Computed values

PBEsol run on titanium cobalt aluminum carbide (Ti5Co2AlC5) (space group #123) finished: bulk modulus = 235 GPa
HSE06 run on AgAlTe2 (space group I-42d) finished: calculated band gap = 2.1 eV [measured: band gap = 2.27 eV (300 K, room-temperature measurement quoted from Tell et al.)]
r2SCAN run on Sm6Co2Ga intermetallic (space group #71) finished: bulk modulus = 49 GPa
HSE06 run on B28C3 (space group #1) finished: calculated band gap = 2.2 eV
r2SCAN+U run on manganese tungsten oxide (Mn2WO5) (space group #2) finished: density = 5.95 g/cm³
r2SCAN+rVV10 run on NiSi2Se5F (space group #2) finished: density = 4.25 g/cm³, energy above competing phases = 107 meV/atom, cohesive energy = 3.98 eV/atom, states at Fermi level = 0.25 per eV per atom
r2SCAN run on titanium manganese carbide (Ti3Mn2C) (space group #155) finished: formation energy = -0.3 eV/atom
r2SCAN run on CuAuGa2Al2 (space group P4mm) finished: density = 7.38 g/cm³, cohesive energy = 3.61 eV/atom, states at Fermi level = 0.28 per eV per atom
HSE06 run on SiB2CS2 (space group R-3m) finished: calculated least direct gap = 3.86 eV
r2SCAN run on LiBa4B3N6 (space group #229) finished: volume = 17 Å³/atom
r2SCAN+rVV10 run on bismuth copper oxide (Bi2Cu2O5) (space group #15) finished: magnetic moment = 0.0 μB/atom
r2SCAN run on molybdenum iron aluminum silicide (Mo4Fe4AlSi3) (space group #6) finished: volume = 13 Å³/atom